Calculated properties

Crystal & Symmetry & System & Functional & Remark & Calculated band gap E$_g$ [eV] & expt. \\
\hline
chalcopyrite LiGaTe$_2$ & I-42d & - & DD-r²SCANH with spin-orbit coupling & - & 2.6 & band gap = 2.41 eV (chalcopyrite, single crystal, 298 K) \\
kesterite-type Cu$_2$ZnSnSe$_4$ & - & - & DFT-HSE06 & - & 0.8 & band gap = 0.93 eV (tetragonal (kesterite or stannite), 300 K, spectroscopic ellipsometry) \\
LaNiSi$_3$ & I4mm & - & DFT-r2SCAN & - & 0.0 & - \\
ScNb2B6 & P6/mmm & - & r²SCAN+rVV10 & - & 0.0 & - \\
CsCuSe & Pmma & - & an optimally tuned hybrid with spin-orbit coupling & - & 3.4 & - \\
La$_8$Sc$_7$InO$_{24}$ & P-1 & - & DFT-HSE06 & - & 5.9 & - \\
Sm$_2$TlTe & Cmcm & - & DFT-HSE06 & 4f levels left out & 0.0 & - \\
ordered Mg$_{0.25}$Cd$_{0.75}$Se & P-43m & - & DD-r²SCANH with spin-orbit coupling & - & 2.4 & - \\
CsBC$_2$F$_8$ & P2$_1$/m & - & an optimally tuned hybrid with spin-orbit coupling & - & 12.1 & - \\
MgS2O7 & P-1 & - & evGW0 & - & 10.6 & - \\
Ag$_2$BeGeSe$_4$ & I-4 & - & DFT-HSE06 & - & 1.7 & - \\
Ge$_3$TeSe$_2$ & Cm & - & DFT-HSE06 & - & 0.7 & - \\
Hf$_2$ZrN$_2$ & R-3m & - & DFT-HSE06 & - & 0.0 & - \\
SiB$_3$ & Imma & - & DFT-HSE06 & - & 2.2 & band gap = 2.0 eV (diffuse reflectance) \\
K$_6$CdO$_4$ & P6$_3$mc & - & DFT-HSE06 & - & 3.1 & - \\
Li$_3$ScO$_3$ & R-3 & - & an optimally tuned hybrid & - & 7.8 & - \\
FeB2 & Pnma & - & DFT-PBEsol & - & 0.4 & - \\
CdAlAsSe & Pca2$_1$ & - & an optimally tuned hybrid with spin-orbit coupling & - & 2.5 & - \\
tetragonal Nb$_3$Si & - & - & r²SCAN+rVV10 & - & 0.0 & band gap = 0 eV (Ti3P type, a metal, no gap) \\
AgHg2AlSe4 & I-42m & - & DD-RSH-CAM with spin-orbit coupling & - & 1.2 & - \\
SrNb$_2$O$_4$ & Pbcm & - & DFT-HSE06 & - & 1.9 & - \\
SrAg$_2$SiS$_4$ & I-42m & - & DFT-r2SCAN & - & 1.2 & band gap = 2.08 eV (tetragonal) \\
GdHI$_2$ & P6$_3$/mmc & - & r²SCAN+rVV10 & - & 2.7 & - \\
Sc$_2$O$_3$ & R-3 & non-spin-polarized & r²SCAN+rVV10 & - & 4.8 & Sc2O3 (cubic, Ia-3): band gap = 6.0 eV \\